{"compound": "LaRu2P2", "space_group": "I4/mmm", "method": "LDA (VWN)", "density of states within about 0.2 eV of the Fermi level [states/eV per atom]": 0.503}
{"compound": "CdPb3", "space_group": "Pm-3m, #221", "method": "MACE-MPA-0 (machine-learned potential)", "volume [Å³/atom]": 29.7}
{"compound": "PbSnSe2", "space_group": "R-3m, #166", "system": "with the lattice vectors of PbSnS2", "method": "PBEsol", "mean distance to the nearest neighbour [Å]": 2.893, "mean distance from the Se site to its 6 nearest neighbours [Å]": 2.912}
{"compound": "CuAl3", "space_group": "Cmmm, #65", "method": "r2SCAN", "density of states within about 0.2 eV of the Fermi level [states/eV per atom]": 0.336, "mean Fermi velocity [10⁵ m/s]": 10.55, "Drude plasma energy (mean over directions) [eV]": 9.693, "resistivity times mean free path, ρλ (mean over directions) [10⁻¹⁶ Ω m²]": 6.904}
{"compound": "YGa2", "space_group": "P6/mmm, #191", "method": "PBEsol", "volume [Å³/atom]": 20.2, "measured": "volume 21.05 Å³/atom (diffraction)"}
{"compound": "wurtzite AlN", "method": "GW (G0W0 from PBE)", "calculated band gap [eV]": 5.77, "measured": "band gap 6.2 eV (wurtzite, 298 K)"}
{"compound": "Na3ScIn2S6", "space_group": "C2/m", "method": "LDA", "calculated band gap [eV]": 1.66}
{"compound": "ZrVC2", "space_group": "P4/mmm, #123", "method": "r2SCAN", "formation energy [eV/atom]": -0.59}